crystal, symmetry, method, remark, result, experimental value
tetragonal MgSc2In, No. 123, r2SCAN meta-GGA, -, lattice constant a 4.582 Å; lattice constant c 4.281 Å; density 4.232 g/cm³; mean distance to the nearest neighbour 3.135 Å, -
trigonal AuAg4In, No. 156, r2SCAN meta-GGA, -, lattice constant a 3.005 Å; lattice constant c 14.06 Å; density 11.22 g/cm³; mean distance to the nearest neighbour 2.896 Å, -
tetragonal AlB3N4, No. 115, r2SCAN meta-GGA, -, lattice constant a 2.671 Å; lattice constant c 7.766 Å; density 3.461 g/cm³; mean distance to the nearest neighbour 1.626 Å; shortest distance from B to its first shell of neighbours 1.598 Å; longest distance from B to its first shell of neighbours 1.606 Å, -
orthorhombic Zn2TaN3, No. 36, r2SCAN meta-GGA, -, lattice constant a 9.797 Å; lattice constant b 5.734 Å; lattice constant c 5.376 Å; density 7.780 g/cm³; mean distance to the nearest neighbour 1.958 Å, -
monoclinic BiGaO3, No. 8, r2SCAN meta-GGA, -, lattice constant a 5.256 Å; lattice constant b 5.232 Å; lattice constant c 4.744 Å; density 8.328 g/cm³; mean distance to the nearest neighbour 1.952 Å; β of the conventional cell 92.82 °, -
trigonal TaBrCl, No. 156, r²SCAN+D3(BJ), "doubtful: the cells may be in different spin or electronic states, so their differences needn't come from the stated change", lattice constant a 3.201 Å; lattice constant c 7.000 Å, -
orthorhombic Tl2Au2Se3S, No. 38, r2SCAN meta-GGA, -, lattice constant a 3.623 Å; lattice constant b 10.90 Å; lattice constant c 10.99 Å; density 8.197 g/cm³; mean distance to the nearest neighbour 2.683 Å; shortest distance from S to its first shell of neighbours 2.394 Å, -
white elemental phosphorus, No. 2, r²SCAN+D3(BJ), -, lattice constant a 5.481 Å; lattice constant b 10.77 Å; lattice constant c 10.91 Å; density 1.990 g/cm³; mean distance to the nearest neighbour 2.188 Å; shortest distance from P to its first shell of neighbours 2.186 Å, "a = 5.479, b = 10.786, c = 10.962 Å (on the paper's own axes), density 1.88 g/cm³ (white, β)"